Computed values

Compound, Space group, System, Theory, Remark, Result, experiment
Mn3Sn, "P63/mmc, no. 194", "(0001)-oriented surface, t_film = 6.5 Å", GGA-PBE, -, electron work function 4.27 eV, -
Li2Au3Sn, "C2/m, no. 12", "(0 1 0)-oriented surface, t_film = 6.3 Å", GGA-PBE, "doubtful: the k-mesh, or the interpolation on it, may be too coarse", density of states within about 0.2 eV of the Fermi energy 0.224 states/eV per atom, -
MgZn3S4, P3m1, "(11-20) surface, 3.8 Å film", HSE06@PBE, -, calculated band gap 4.36 eV, "Zn0.75Mg0.25S (alloy, P63mc): band gap 3.95 eV (film, 300 K, optical transmission)"
Zr2NbCN2, "Imm2, no. 44", "(0 1 0)-oriented surface, t_film = 4.5 Å", optB88-vdW, -, density of states within about 0.2 eV of the Fermi energy 0.435 states/eV per atom, -